Y<sub>6</sub>Co<sub>4</sub>NiPd (I4/mmm), +2.4% uniaxial deformation along [100], cell otherwise fixed by DFT-r2SCAN => average DOS within approximately ±0.4 eV of the Fermi level 0.478 states/eV per atom, spin polarisation in the vicinity of the Fermi level 18.57 %, maximum spin magnetic moment on a single atom 1.392 μ_B, energy relative to the unstrained structure 5.109 meV per atom, applied uniaxial stress (σ > 0 for tension) 3.307 GPa
YGa (Cmcm) by DFT (LDA) => mean atomic volume 22.3 Å³/atom [expt.: volume = 23.79 Å³/atom (diffraction)]
Nb<sub>5</sub>Ge (Cmmm) by TPSS => average DOS within approximately ±0.2 eV of the Fermi level 0.834 states/eV per atom
Mg4ZnS5 (I-4m2) by DFT-PBEsol => static dielectric constant κ 7.2
cubic perovskite strontium metasilicate, -1.5% uniaxial strain parallel to [110] by LC-ωPBE => calculated band gap 10.63 eV
Ba4CaTe5 (I4/mmm), +1.6% biaxial strain in the (110) plane by DFT-HSE06 (remark: without LO-TO splitting) => highest phonon wavenumber at q = 0 (without LO–TO splitting) 155 cm⁻¹
ZnCd<sub>2</sub>HgSe<sub>4</sub> (Pmm2) by PET-OMAD-S+D3(BJ) (machine-learned potential) => bulk elastic modulus 58 GPa
In<sub>6</sub>P<sub>5</sub>As (Pmm2) by DFT-r2SCAN (remark: without LO-TO splitting) => highest phonon wavenumber at q = 0 (without LO–TO splitting) 337 cm⁻¹
In<sub>4</sub>N<sub>2</sub>PAs (Cm) by DFT (LDA) => average DOS within approximately ±0.4 eV of the Fermi level 0.149 states/eV per atom
SrHg<sub>2</sub>Al<sub>2</sub> (I4/mmm) by DFT-PBEsol => mean atomic volume 22.9 Å³/atom
FrPtH2 (Cmcm) by PET-MAD-S 1.6 (machine-learned potential) => maximum zone-centre phonon frequency ω<sub>max</sub> of the modelled cell 1625 cm⁻¹
Ti3S4Se2 (P3m1) by rVV10 => ΔH<sub>f</sub> -1.33 eV per atom